Computed values

At the PBE+D3(BJ) level, Mo1 S6 W2 (Cm, monoclinic) (-1.2% isotropic strain within the (001) plane) shows a lattice constant a of 12.03 Å, a lattice constant b of 3.118 Å, a lattice constant c of 9.432 Å, a density of 7.142 g/cm³, a mean distance to the nearest neighbour of 2.397 Å and a shortest distance from W to its first shell of neighbours of 2.396 Å. At the DFT-PBE level, indium arsenide (P6₃/mmc, hexagonal) shows a volume of 24.1 Å³/atom. When InAs (F-43m) is measured, the volume is 27.79 Å³/atom (diffraction). According to revTPSS, Ge1 Ni1 Pt1 Si1 (P2₁/m, monoclinic) (-1.5% [010] uniaxial strain) has a density of states within about 0.2 eV of the Fermi level of 0.365 states/eV per atom. According to DFT-HSE06, SrHfO3 (R3m) has a calculated smallest direct gap of 5.866 eV. As measured, SrHfO3 (Pnma) has a band gap of 6.1 eV (film, spectroscopic ellipsometry). At the DFT (LDA) level, Cr2 I1 P1 (P3m1, trigonal) shows a density of states within about 0.2 eV of the Fermi level of 0.786 states/eV per atom and a mean Fermi velocity of 1.347 10⁵ m/s. According to GW (G0W0 from PBE), antifluorite Mg2Ge (Fm-3m) has a calculated smallest direct gap of 1.769 eV. Experimentally, Mg2Ge (Fm-3m) has a smallest direct gap of 1.64 eV (antifluorite, E0 transition at k = 0, tentative assignment, electroreflectance). At the DFT-PBE level, Y2TaNbO8 (C222) shows a longest distance from O to its first shell of neighbours of 2.165 Å. At the DFT-PBE level, C3 Ge3 Nb1 Si5 (P3m1, trigonal) shows a volume of 14.9 Å³/atom. At the vdW-DF-cx level, W3Mo5N8 (Cm) shows a density of states within about 0.4 eV of the Fermi level of 0.398 states/eV per atom. At the DFT-PBE level, C4 Ti2 V1 Zr1 (Pmmm, orthorhombic) (-2.4% isotropic strain within the (001) plane) shows a longest distance from Ti to its first shell of neighbours of 2.224 Å and a strain normal to the (001) plane of 1.377 %. At the PET-OMat-S (machine-learned potential) level, Al4 As4 Cd1 S1 (R3m, rhombohedral) (remark: without LO-TO splitting) shows a top optical phonon of 439 cm-1. According to DFT-PBEsol, aluminum antimonide (Pa3̄, cubic) has a lattice constant a of 7.518 Å, a density of 4.650 g/cm³ and a mean distance to the nearest neighbour of 2.651 Å. Experimentally, AlSb (cubic, F-43m) has a density of 4.26 g/cm³ (298 K). According to DFT (LDA), SnMoSe4 (P-6m2) (-1% biaxial strain in the (0001) plane) has a density of states within about 0.2 eV of the Fermi level of 0.341 states/eV per atom. According to DFT (LDA), Al1 As2 B3 N2 (P3m1, trigonal) (using the AlB₃N₂P₂ cell parameters) has a calculated smallest direct gap of 0.165 eV. At the DFT-PBE level, zinc telluride (+1.5% isotropic strain within the (001) plane) shows a volume of 29.9 Å³/atom. Experiment gives unstrained ZnTe (F-43m) a volume of 28.22 Å³/atom (diffraction). According to DFT-PBE, NaH (Fm-3m) (-2.25% biaxial strain in the (001) plane, other dimensions held) has a calculated band gap of 3.44 eV. According to DFT-PBEsol, manganese arsenide (P6₃/mmc, hexagonal) (input structure in space group P63/mmc) has a volume of 14.8 Å³/atom. In the lab, MnAs (Pnma) shows a volume of 16.73 Å³/atom (diffraction). According to SevenNet-l3i5 (machine-learned potential), Cd1 Mg4 O5 (I4/mmm, tetragonal) has an energy of formation of -2.29 eV/atom. According to rev-vdW-DF2, a sheet of SnGeSe2 (+4% biaxial strain in its plane) (remark: doubtful) has an ionization energy of 5.48 eV. At the rev-vdW-DF2 level, copper diselenite (C2/c, monoclinic) (under biaxial strain of +1.5% in the (010) plane, other dimensions fixed) (remark: not the ground state) shows a largest spin moment on one atom of 0.569 μB, an energy relative to the unstrained cell of 0.568 meV/atom and a mean in-plane stress, positive in tension of 0.801 GPa. When CuSe2O5 (C2/c) is measured, the ordered moment is 0.52 μB (for Cu, at 6 K, by neutron diffraction, on a single crystal). According to DFT-PBE, Co1 Ru1 Si4 (R3̄m, rhombohedral) has a density of states within about 0.2 eV of the Fermi level of 0.358 states/eV per atom. According to LAK, C1 Mn3 Sn1 (Pm3̄m, cubic) has a density of states within about 0.2 eV of the Fermi level of 0.538 states/eV per atom, a spin polarisation near the Fermi level of -54.22 % and a largest spin moment on one atom of 3.054 μB. In experiments on C1 Mn3 Sn1 (Pm-3m), the ordered moment is 2.4 μB (cubic antiperovskite, powder, for Mn, neutron diffraction). At the DFT-PBE level, cubic nickel oxide (-2.4% isotropic strain within the (001) plane) (remark: doubtful) shows a density of states within about 0.2 eV of the Fermi level of 0.942 states/eV per atom, a mean Fermi velocity of 4.089 10⁵ m/s, an energy relative to the unstrained cell of 26.91 meV/atom and a mean in-plane stress, positive in tension of -3.352 GPa. At the rev-vdW-DF2 level, Ga1 Ge2 In1 Te5 (P3m1, trigonal) shows a density of 6.323 g/cm³, a mean distance to the nearest neighbour of 2.889 Å, a lattice constant a of 4.201 Å, a lattice constant c of 16.63 Å and a mean distance from the In site to its 6 nearest neighbours of 3.018 Å. According to DFT-PBE, potassium hexabromoselenate (Fm3̄m, cubic) (under 2 GPa) has a mean electron mass of 0.30 m_e. According to DFT (LDA), Cd3 S4 Zn1 (P4̄3m, cubic) (under 4.5 GPa) has a lowest optical phonon at the zone centre (negative if imaginary) of 42.97 cm⁻¹ and a mean electronic relative permittivity of 6.435. According to MACE-MPA-0 (machine-learned potential), Ag1 O2 Sc1 (P3m1, trigonal) (remark: doubtful: the cell is unstable against strain in DFT) has a shear modulus (Hill average) of 13.25 GPa, a Young's modulus (Hill average) of 37.50 GPa, an elastic constant C11 of 114.4 GPa, an elastic constant C12 of 78.48 GPa, an elastic constant C13 of 54.70 GPa and an elastic constant C33 of 82.84 GPa. At the SevenNet-0 (machine-learned potential) level, CuSn4AuBi4 (C2) (+0.8% biaxial strain in the (001) plane) shows a volume of 28.2 Å³/atom. At the DFT-PBE level, Sr2ScRuO6 (R-3) shows a net moment of 0.30 μB/atom. At the r2SCAN+SOC level, PtSi (P213) (on the lattice of CoSi) (remark: doubtful) shows a density of states within about 0.2 eV of the Fermi level of 0.203 states/eV per atom. According to DFT-PBE, O6 Pb2 Sn1 Zr1 (I4mm, tetragonal) has a density of 8.211 g/cm³, a mean distance to the nearest neighbour of 2.163 Å, a lattice constant a of 5.888 Å, a lattice constant c of 8.403 Å and a mean distance from the Sn site to its 5 nearest neighbours of 2.072 Å. According to PET-MAD-S 1.6 (machine-learned potential), Hf1 N6 Nb5 (R32, rhombohedral) (remark: without LO-TO splitting) has a top optical phonon of 676 cm-1.